{"compound": "tetragonal CoHfGe2", "space_group": "P4/nmm", "system": "(110) biaxial strain, ε = +3%", "method": "mBEEF", "calculated band gap [eV]": 0.00}
{"compound": "cubic Cs3OI", "space_group": "Pm-3m", "method": "PET-MAD-S 1.6 (machine-learned potential)", "remark": "without LO-TO splitting", "highest zone-center phonon frequency [cm-1]": 77}
{"compound": "cubic AlTe", "space_group": "F-43m", "method": "RPA@r2SCAN", "energy relative to the R3m structure [meV/atom]": 619.9}
{"compound": "hexagonal ZnSe", "system": "(10-10) biaxial strain, ε = -4.5%", "experimental value": "unstrained ZnSe (P63mc): volume = 22.39 Å³/atom (diffraction)", "method": "WC", "volume [Å³/atom]": 21.9}